Formula & Symmetry & Case & Theory & Remark & Result & observed \\
\hline
ludlockite PbFe$_{4}$As$_{10}$O$_{22}$ & - & -0.5% biaxial strain in the (001) plane & r2SCAN+rVV10 & not the ground state & a-axis lattice constant 9.755 Å; unit-cell edge length b 10.30 Å; cell parameter along the c axis 11.92 Å; mass per unit volume 4.715 g/cm^3; mean nearest-neighbour distance 1.818 Å; distance from lead to the closest atom in its first coordination shell 2.526 Å & PbFe4As10O22 (P-1): a = 10.41, b = 11.95, c = 9.86 Å (X-ray diffraction, on the paper's own axes); unstrained PbFe4As10O22 (ludlockite, P-1): density = 4.4 g/cm³ (measured specific gravity) \\
Y3ScO6 & R-3 & +4.5% uniaxial strain along [0001] & HSE06 & - & a-axis lattice constant 9.291 Å; cell parameter along the c axis 11.45 Å; mass per unit volume 4.745 g/cm^3; mean nearest-neighbour distance 2.161 Å; distance from oxygen to the closest atom in its first coordination shell 2.121 Å; distance from oxygen to the furthest atom in its first coordination sphere 2.379 Å & - \\
Fe4 Ni1 Pd3 & I4/mmm, #139 & -1.6% biaxial strain in the (001) plane & PBEsol & - & a-axis lattice constant 3.640 Å; cell parameter along the c axis 14.99 Å; mass per unit volume 10.05 g/cm^3; mean nearest-neighbour distance 2.574 Å; distance from palladium to the closest atom in its first coordination shell 2.574 Å; distance from palladium to the furthest atom in its first coordination sphere 2.650 Å & - \\
BaScB2O6 & R-3 & - & r2SCAN & - & a-axis lattice constant 5.195 Å; cell parameter along the c axis 16.84 Å; mass per unit volume 3.796 g/cm^3; mean nearest-neighbour distance 1.591 Å & - \\
NbRu4Al3 & Cmmm & - & r2SCAN & - & a-axis lattice constant 6.030 Å; unit-cell edge length b 12.06 Å; cell parameter along the c axis 3.060 Å; mass per unit volume 8.627 g/cm^3; mean nearest-neighbour distance 2.614 Å; distance from niobium to the closest atom in its first coordination shell 2.659 Å & - \\
ordered In$_{0.5}$Al$_{0.5}$P & P$\bar{4}$m2, #115 & +2% uniaxial strain along [001] & PBEsol & - & a-axis lattice constant 3.980 Å; cell parameter along the c axis 5.782 Å; mass per unit volume 3.694 g/cm^3; mean nearest-neighbour distance 2.426 Å; distance from phosphorus to the closest atom in its first coordination shell 2.390 Å; distance from phosphorus to the furthest atom in its first coordination sphere 2.534 Å & - \\
In4 Li1 Y5 & P4/mmm, #123 & at 2 GPa & r2SCAN & - & a-axis lattice constant 3.593 Å; cell parameter along the c axis 19.63 Å; mass per unit volume 5.966 g/cm^3; mean nearest-neighbour distance 3.196 Å; distance from indium to the closest atom in its first coordination shell 3.178 Å; distance from indium to the furthest atom in its first coordination sphere 4.040 Å & - \\
As1 Ga1 In6 P2 Sb4 & Cm, #8 & - & r2SCAN & - & a-axis lattice constant 19.23 Å; unit-cell edge length b 4.417 Å; cell parameter along the c axis 10.77 Å; mass per unit volume 5.405 g/cm^3; mean nearest-neighbour distance 2.632 Å; β angle of the conventional unit cell 111.8 deg & - \\
Na2Ga2SeTe3 & Fmm2 & +1.2% biaxial strain in the (010) plane & PBEsol & - & a-axis lattice constant 6.733 Å; unit-cell edge length b 11.28 Å; cell parameter along the c axis 11.35 Å; mass per unit volume 4.986 g/cm^3; mean nearest-neighbour distance 2.756 Å; distance from gallium to the closest atom in its first coordination shell 2.456 Å & - \\
Mg1 Pd4 Sb3 Sr2 & P$\bar{4}$m2, #115 & - & r2SCAN & - & a-axis lattice constant 4.592 Å; cell parameter along the c axis 10.82 Å; mass per unit volume 7.210 g/cm^3; mean nearest-neighbour distance 2.817 Å & - \\
Co2 Ga1 Sc3 & P4/mmm, #123 & spins ferromagnetic & PBEsol & - & a-axis lattice constant 3.137 Å; cell parameter along the c axis 9.653 Å; mass per unit volume 5.637 g/cm^3; mean nearest-neighbour distance 2.697 Å & - \\
Ag2 Ga1 La4 Pb1 & R$\bar{3}$m, #166 & - & r2SCAN & - & a-axis lattice constant 5.459 Å; cell parameter along the c axis 26.78 Å; mass per unit volume 7.556 g/cm^3; mean nearest-neighbour distance 3.251 Å; distance from silver to the closest atom in its first coordination shell 3.242 Å; distance from silver to the furthest atom in its first coordination sphere 3.889 Å & - \\
Ga3 La2 Ni4 Zn1 & P$\bar{4}$m2, #115 & -2.4% uniaxial strain along [110] & r2SCAN & - & a-axis lattice constant 4.227 Å; cell parameter along the c axis 9.675 Å; mass per unit volume 7.570 g/cm^3; mean nearest-neighbour distance 2.573 Å; distance from zinc to the closest atom in its first coordination shell 2.459 Å; distance from zinc to the furthest atom in its first coordination sphere 2.459 Å & - \\
O6 Sc1 Ta1 Zr1 & P4$_{2}$nm, #102 & at 15 GPa & r2SCAN & - & a-axis lattice constant 4.691 Å; cell parameter along the c axis 9.413 Å; mass per unit volume 6.625 g/cm^3; mean nearest-neighbour distance 1.983 Å; distance from zirconium to the closest atom in its first coordination shell 2.041 Å; distance from zirconium to the furthest atom in its first coordination sphere 2.081 Å & - \\
Nb1 Ta5 & P$\bar{3}$m1, #164 & -0.75% uniaxial strain along [0001] & r2SCAN & - & a-axis lattice constant 4.695 Å; cell parameter along the c axis 5.672 Å; mass per unit volume 15.30 g/cm^3; mean nearest-neighbour distance 2.827 Å; distance from niobium to the closest atom in its first coordination shell 2.836 Å; distance from niobium to the furthest atom in its first coordination sphere 2.861 Å & - \\
Au1 Ni2 Pt2 Sc1 & Imm2, #44 & +1.6% biaxial strain in the (001) plane & r2SCAN & - & a-axis lattice constant 4.941 Å; unit-cell edge length b 5.376 Å; cell parameter along the c axis 6.853 Å; mass per unit volume 13.67 g/cm^3; mean nearest-neighbour distance 2.592 Å; distance from scandium to the closest atom in its first coordination shell 2.857 Å & - \\